{"formula": "Li3OsO4", "sg": "P2/c", "xc": "r²SCAN", "largest local moment [Bohr magnetons]": 1.29, "μ_0M_s [T]": 0.48}
{"formula": "LuZrF6", "sg": "Fm-3m", "xc": "r²SCAN", "largest local moment [Bohr magnetons]": 0.43, "μ_0M_s [T]": 0.00, "energetic preference for ferromagnetism over the lowest-lying alternative ordering [meV per magnetic atom]": -3}
{"formula": "KOsO4", "sg": "I-4", "xc": "r²SCAN", "remark": "the magnetic order is undecided", "largest local moment [Bohr magnetons]": 0.33, "μ_0M_s [T]": 0.12, "energetic preference for ferromagnetism over the lowest-lying alternative ordering [meV per magnetic atom]": 2}
{"formula": "Fe2OBr4", "sg": "C2/m", "xc": "r2SCAN+U+rVV10", "largest local moment [Bohr magnetons]": 3.50, "μ_0M_s [T]": 0.00, "energetic preference for ferromagnetism over the lowest-lying alternative ordering [meV per magnetic atom]": -202}
{"formula": "KFeS2", "sg": "C2/c", "xc": "r²SCAN", "largest local moment [Bohr magnetons]": 3.24, "μ_0M_s [T]": 0.00, "measured": "ordered moment = 2.43 μB (for Fe, moment 13 deg from chain axis)"}
{"formula": "KCuF5", "sg": "P4/nmm", "xc": "r²SCAN", "largest local moment [Bohr magnetons]": 0.43, "μ_0M_s [T]": 0.00, "energetic preference for ferromagnetism over the lowest-lying alternative ordering [meV per magnetic atom]": -1}
{"formula": "Sc2MnFeNi8", "sg": "P-4m2", "xc": "r²SCAN", "largest local moment [Bohr magnetons]": 4.02, "μ_0M_s [T]": 0.79, "magnitude of the spin polarization at the Fermi level [%]": 75, "energetic preference for ferromagnetism over the lowest-lying alternative ordering [meV per magnetic atom]": 86}
{"formula": "CsCoO2", "sg": "P2_1", "xc": "r2SCAN+U", "largest local moment [Bohr magnetons]": 2.69, "μ_0M_s [T]": 0.00, "energetic preference for ferromagnetism over the lowest-lying alternative ordering [meV per magnetic atom]": -264, "measured": "CsCoO2 (Cmce): ordered moment = 2.628 μB (for Co, 300 K, neutron powder diffraction)"}